{"compound": "CaTiZnGa", "space_group": "F-43m", "system": "on the lattice of CaScZnGa", "method": "TPSS", "total magnetic moment per atom [Bohr magnetons per atom]": 0.30}
{"compound": "alpha-AuO₂F₆", "system": "at 4 gigapascals", "method": "HSE06+D3(BJ)", "total magnetic moment per atom [Bohr magnetons per atom]": 0.11}
{"compound": "SrCr₂Sb₂", "space_group": "P3̄m1", "method": "DFT-LDA", "total magnetic moment per atom [Bohr magnetons per atom]": 1.47}
{"compound": "CoTeO", "space_group": "P4/nmm", "method": "HSE12s", "total magnetic moment per atom [Bohr magnetons per atom]": 1.00}
{"compound": "Eu₄PtPd", "space_group": "C2/m", "method": "DFT (r2SCAN)", "total magnetic moment per atom [Bohr magnetons per atom]": 4.75}
{"compound": "ErTeF", "space_group": "P4/nmm", "method": "DFT (PBEsol)", "total magnetic moment per atom [Bohr magnetons per atom]": 0.89}
{"compound": "Fe₂CoGe", "space_group": "P4/mmm", "system": "under biaxial strain of -1% in the (100) plane", "observed": "unstrained Fe2CoGe (F-43m): saturation moment per atom = 1.35 μB (polycrystal, 5 K, SQUID magnetometry at 5 T)", "method": "DFT (r2SCAN)", "total magnetic moment per atom [Bohr magnetons per atom]": 1.82}
{"compound": "BaTiMnSb2O", "space_group": "Pmmm", "method": "AM05+SOC", "total magnetic moment per atom [Bohr magnetons per atom]": 0.56}
{"compound": "Co₂Fe", "space_group": "C2/c", "method": "DFT (r2SCAN)", "total magnetic moment per atom [Bohr magnetons per atom]": 2.04}
{"compound": "In₃Cr₂NiO₆", "space_group": "C2/m", "method": "DFT (PBEsol)", "remark": "not the ground state", "total magnetic moment per atom [Bohr magnetons per atom]": 0.59}
{"compound": "Mn2PtB2", "space_group": "Cmmm", "method": "LAK", "total magnetic moment per atom [Bohr magnetons per atom]": 1.43}
{"compound": "CrCu₅", "space_group": "Cmmm", "method": "r²SCAN+rVV10", "remark": "not the ground state", "total magnetic moment per atom [Bohr magnetons per atom]": 0.67}
{"compound": "Gd₃As₂Bi", "space_group": "P3̄m1", "method": "HISS", "total magnetic moment per atom [Bohr magnetons per atom]": 3.50}
{"compound": "NiVF6", "space_group": "R-3", "method": "DFT (r2SCAN)", "remark": "not the ground state", "total magnetic moment per atom [Bohr magnetons per atom]": 0.38}
{"compound": "MoCo2", "space_group": "Immm", "method": "r²SCAN+rVV10", "total magnetic moment per atom [Bohr magnetons per atom]": 0.80}
{"compound": "YVCu₂Te₄", "space_group": "P2/m", "method": "optPBE-vdW", "total magnetic moment per atom [Bohr magnetons per atom]": 0.27}
{"compound": "MoCu4Al3", "space_group": "P4/mmm", "system": "on the lattice of MoRu4Al3", "method": "DFT (r2SCAN)", "total magnetic moment per atom [Bohr magnetons per atom]": 0.17}
{"compound": "Heusler NbCo₂Al", "system": "sheared by +4.5% between the [001] and [110] axes", "observed": "unstrained NbCo2Al (Fm-3m): saturation moment per atom = 0.338 μB (at 4.2 or 5 K)", "method": "DFT (PBEsol)", "total magnetic moment per atom [Bohr magnetons per atom]": 0.50}
{"compound": "Mg3Sc4Rh", "space_group": "P4/mmm", "method": "hybrid DFT (HSE06)", "remark": "doubtful", "total magnetic moment per atom [Bohr magnetons per atom]": 0.05}
{"compound": "MnRu₂Ga", "space_group": "R3̄m", "method": "DFT (PBEsol)", "total magnetic moment per atom [Bohr magnetons per atom]": 0.00}
{"compound": "Mn₂CoZn", "space_group": "P4mm", "system": "under biaxial strain of +1.5% in the (100) plane", "method": "mBEEF", "total magnetic moment per atom [Bohr magnetons per atom]": 2.29}
{"compound": "ε-tricobalt nitride", "method": "PBEsol+SOC", "total magnetic moment per atom [Bohr magnetons per atom]": 0.61}
{"compound": "Hf₂VPt", "space_group": "Fm3̄m", "method": "WC", "total magnetic moment per atom [Bohr magnetons per atom]": 0.26}
{"compound": "NaAlVO₄", "space_group": "I4̄", "method": "hybrid DFT (HSE06)", "total magnetic moment per atom [Bohr magnetons per atom]": 0.14}
{"compound": "BaRhSiO₆", "space_group": "P312", "method": "hybrid DFT (HSE06)", "total magnetic moment per atom [Bohr magnetons per atom]": 0.33}
{"compound": "NiZnF₄", "space_group": "I4̄", "method": "DFT (PBEsol)", "total magnetic moment per atom [Bohr magnetons per atom]": 0.33}
{"compound": "MoRh₂Al", "space_group": "I4/mmm", "method": "optPBE-vdW", "total magnetic moment per atom [Bohr magnetons per atom]": 0.04}
{"compound": "Ba₂LaRuO₆", "space_group": "R3̄", "method": "optB88-vdW", "remark": "not the ground state", "total magnetic moment per atom [Bohr magnetons per atom]": 0.30}
{"compound": "manganese fluorotitanate", "space_group": "Fm3̄m", "method": "DD-RSH-CAM", "total magnetic moment per atom [Bohr magnetons per atom]": 0.62}
{"compound": "Ba₂RuTlO₆", "space_group": "Fm3̄m", "system": "in the unit cell of Ba₂RuAlO₆", "method": "DFT (r2SCAN)", "total magnetic moment per atom [Bohr magnetons per atom]": 0.30}
{"compound": "Fe₂BiSbO₈", "space_group": "Immm", "system": "uniaxially strained by +2.4% along [100]", "method": "r²SCAN+rVV10", "total magnetic moment per atom [Bohr magnetons per atom]": 0.00}
{"compound": "NbWTiO₉", "space_group": "P3m1", "method": "optB86b-vdW", "total magnetic moment per atom [Bohr magnetons per atom]": 0.00}